BiBr$_{2}$Cl$_{2}$Li in Cmmm | PBEsol+D3(BJ) | average volume per atom 27.5 Å3/atom
LuNbO$_{4}$ (lutetium niobate) in I4$_{1}$/amd | GGA-PBEsol | average volume per atom 13.9 Å3/atom
BaPbSr2Ti4O12 in P4/mmm | GGA-PBE | average volume per atom 12.5 Å3/atom
Sr2CaMgC4O12 in Pm | GGA-PBE | average volume per atom 12.1 Å3/atom
tetragonal diiron boride in I4/mcm | GGA-PBE | average volume per atom 9.0 Å3/atom; vs measured: volume = 9.24 Å³/atom (diffraction)
Y2Sc3N5 in I4/mmm | MACE-MPA-0 (machine-learned potential) | average volume per atom 13.0 Å3/atom
PbSb2O6-type calcium metaantimonate in P-31m | r²SCAN | average volume per atom 13.4 Å3/atom; vs measured: volume = 13.27 Å³/atom (294 K, diffraction)
Ge$_{2}$HfO$_{8}$Zr in I-4 | MACE-MPA-0+D3(BJ) (machine-learned potential) | average volume per atom 10.5 Å3/atom
InGa3AlPAs4 in Cm | PET-OMat-S (machine-learned potential) | average volume per atom 24.2 Å3/atom
CaF$_{4}$Hg in Cmmm | PET-MAD-S 1.6 (machine-learned potential) | average volume per atom 16.3 Å3/atom
Hf4Sc2FeSb2 in Amm2 | GGA-PBEsol | average volume per atom 20.2 Å3/atom
epsilon-indium monoselenide | PET-MAD-S 1.6+D3(BJ) (machine-learned potential) | average volume per atom 29.3 Å3/atom
BiLi$_{9}$Sb$_{2}$ in Immm | PET-OMAD-S+D3(BJ) (machine-learned potential) | average volume per atom 16.0 Å3/atom
AlN$_{4}$Sc$_{2}$Y in I-4m2 | MACE-MPA-0+D3(BJ) (machine-learned potential) | average volume per atom 11.4 Å3/atom
PtNiGeSi in Pmc21 | MACE-MPA-0 (machine-learned potential) | average volume per atom 14.4 Å3/atom
Zn4Zr2SiGeN8 in P1 | GGA-PBE | average volume per atom 12.5 Å3/atom